Calculated properties

r2SCAN+SOC gives a neutral Mg-on-Zn antisite in MgLa4Zn [P4/mmm] (24-atom cell, from the pure elements) (remark: doubtful: it includes the strain energy of another functional's geometry) a ΔE_f of 0.5 eV.

r2SCAN gives the (11-20) hexagonal Ti4ZnGeC2 surface [P-6m2] (t_film = 4.6 Å) an average nearest-neighbor distance of 2.167 angstrom, a z_max − z_min of the slab's atomic positions of 2.955 angstrom and a shortest interatomic contact of 1.987 angstrom.

HSE06 predicts that the (001) cementite-type Cr3C surface (t_film = 11.2 Å) (remark: doubtful: it includes the strain energy of another functional's geometry) has a surface energy σ of 3.0 J m⁻².

LDA predicts that Po2SO3 [Pn-3m] (remark: doubtful: it includes the strain energy of another functional's geometry) has an enthalpy of mixing ΔH_mix from the Fm-3m end members PoO2 and PoS2 of 384.2 meV per atom.

r2SCAN+D3(BJ) predicts that the (100) tetragonal V4Rh5 surface [I4/mmm] (t_film = 8.0 Å) has a workfunction of 4.3 eV.

vdW-DF-cx gives a neutral vacant Hf site (10-fold site) in monoclinic Hf2FeSi2 [C2/m] (30-atom supercell) a density of states N(E) averaged over approximately E_F ± 0.4 eV of 0.619 states/eV per atom.

HSE06 predicts that monoclinic KRhS2 [C2/m] has a cell length a of 3.641 angstrom, a cell parameter along the c axis of 6.994 angstrom, a volumetric mass density of 4.263 g/cm³, an average nearest-neighbor distance of 2.586 angstrom and a mean separation ⟨d⟩ between sulfur and its 3 closest neighbors of 2.400 angstrom.

r2SCAN+SOC predicts that the (100) tetragonal MgTiIrPt surface [I-4m2] (t_film = 8.3 Å) has a workfunction of 4.5 eV.

r2SCAN gives the (110) surface of Pb2SeTe [I41/amd] (8.9 Å film) an electron affinity (EA) of 3.6 eV.

PBEsol gives rhombohedral NpRh3 [R-3m] a total magnetic moment per atom of 0.4 Bohr magnetons per atom.

r2SCAN+D3(BJ) predicts that monoclinic HfZrS2Te2 [P2/m] has a volume of 27 Å3/atom.

r2SCAN gives substitutional Zn on the Ga site in cubic K2LiGaF6 [Fm-3m] (site fraction 1/4) a cell length a of 7.932 angstrom, a mean distance between the dopant and its 6 nearest neighbours of 1.940 angstrom and a ΔV_atom/V_atom of 0.254 %.

r2SCAN+SOC gives the (001) surface of rock-salt YS [Fm-3m] (8.2 Å film) (remark: doubtful: it includes the strain energy of another functional's geometry) a surface energy σ of 0.6 J m⁻².

HSE06 gives substitutional Sb on the P site (3-fold site) in orthorhombic MgP2 [Cmce] (site fraction 1/48) a computed maximum bandgap in the neighbourhood of the Fermi energy of 1.254 eV and a computed gap between the highest occupied and lowest unoccupied levels of 1.254 eV.

PBEsol gives substitutional Co on the Cr site in cubic MoCr2 [Fd-3m] (site fraction 1/16) a substitution energy E_sub of -0.3 eV.

PBEsol+U gives substitutional Cd on the Cr site in tetragonal MgMnCr4Se8 [I-4m2] (site fraction 1/8) a computed gap between the highest occupied and lowest unoccupied levels of 0.000 eV.

LDA predicts that substitutional Pb on the Bi site in rhombohedral BaSrBiSbO6 [R3] (site fraction 1/4) (remark: doubtful) has a total magnetic moment per cell of 0.001 μB and a largest on-site spin moment of 0.000 μB.

r2SCAN+rVV10 predicts that Fe substituting for Co (site 1 of 2) in LiCoSO4F [P-1] (1 in 4) has a total magnetic moment per cell of 13 μB and a largest on-site spin moment of 3.530 μB.

HSE06 gives Sc substituting for Sr in scheelite-type SrMoO4 [I41/a] (1 in 4) a computed maximum bandgap in the neighbourhood of the Fermi energy of 3.278 eV, a computed gap between the highest occupied and lowest unoccupied levels of 0.390 eV, a total magnetic moment per cell of 1 μB and a largest on-site spin moment of 0.477 μB.

LDA gives rhombohedral Mg3Hf2 [R-3m] (remark: doubtful: it includes the strain energy of another functional's geometry) a formation enthalpy of 0.1 eV/atom.

r2SCAN gives the (100) face of orthorhombic Cu2SnS3 (dicopper tin trisulfide) [Cmc2_1] (t_film = 11.4 Å) an E_vac − E_VBM of 5.0 eV. Experiment gives Cu2SnS3 (Cc) an ionisation energy of 5.18 eV (powder, photoemission yield spectroscopy).

r2SCAN gives the (001) monoclinic BaAuBiSe3 surface [P2_1/m] (t_film = 9.1 Å) (remark: doubtful: it includes the strain energy of another functional's geometry) a surface energy σ of 0.3 J m⁻².

r2SCAN gives the (10-10) trigonal NbMoCo4 surface [P-3m1] (t_film = 4.0 Å) (remark: doubtful) a largest on-site spin moment of 1.776 μB.

r2SCAN+SOC predicts that substitutional Cd on the Au site in tetragonal CaAuGa6 [P4/mmm] (site fraction 1/4) (remark: doubtful: it includes the strain energy of another functional's geometry) has a substitution energy E_sub of 1.5 eV.